Simulation summary

Compound	Symmetry	System	lab value	Theory	Remark	Result
KLiBi2O6	No. 155	lattice parameters set to KLiNb2O6 values	-	HSE06@PBE	-	calculated smallest valence-to-conduction band gap at the same k-point 1.500 eV
Ba3MgNb2O9	P-3m1	at 2.5 GPa	-	GLLB-SC	-	hole effective mass mh* harmonically averaged over directions 1.499 m₀
SnSiGe2O8	No. 44	-	-	MACE-MPA-0 (machine-learned potential)	-	average volume per atom 10.0 Å3/atom
PbMn2SeTe2	No. 44	lattice parameters set to PbMg2SeTe2 values	-	DFT (r2SCAN)	-	hole effective mass mh* harmonically averaged over directions 0.526 m₀; maximum spin magnetic moment on a single atom 4.467 Bohr magnetons
FeCoB	No. 46	-	-	DFT (LDA)	-	net spin moment 0.88 μ_B/atom
ordered Ga0.5Al0.5N	No. 156	-	-	rSCAN	-	average volume per atom 11.1 Å3/atom
B2 ruthenium aluminide	-	-	volume = 13.39 Å³/atom (diffraction)	PET-MAD-S 1.6 (machine-learned potential)	-	average volume per atom 13.2 Å3/atom
W2TiRuO8	No. 8	-	-	MACE-MPA-0 (machine-learned potential)	without LO-TO splitting	highest optical phonon frequency at Γ 604 cm-1
Pb2SnS2Te	No. 107	-	-	DFT-PBE	-	cell length a 4.273 Å; c lattice constant 20.19 Å; ρ 6.531 g/cm3; mean nearest-neighbour (NN) spacing 2.858 Å
Ag2TaNbO6	R3	-	-	DFT-PBE	-	hole effective mass mh* harmonically averaged over directions 1.844 m₀
In4NPAs2	R3m	-	-	PET-OMat-S (machine-learned potential)	-	minimum optical phonon frequency ω_min at the Γ point (imaginary modes negative) 34.45 cm-1
BST50	No. 123	uniaxial [001] strain of -0.8%	-	PET-MAD-S 1.6 (machine-learned potential)	-	average volume per atom 12.3 Å3/atom
Ag5In3Sb4	No. 25	-	-	DFT-PBE	-	DOS within ~0.4 eV of EF 0.391 states/eV per atom
GeC2O6	No. 5	-	-	DFT-PBE	-	formation energy per atom -1.09 eV/atom
Pb2SnTiO6	P4mm	-	-	MACE-MPA-0 (machine-learned potential)	-	minimum optical phonon frequency ω_min at the Γ point (imaginary modes negative) -92.83 cm-1
CaAl2ZrO6	P4/mmm	-	-	HSE06@PBE	-	calculated smallest valence-to-conduction band gap at the same k-point 4.432 eV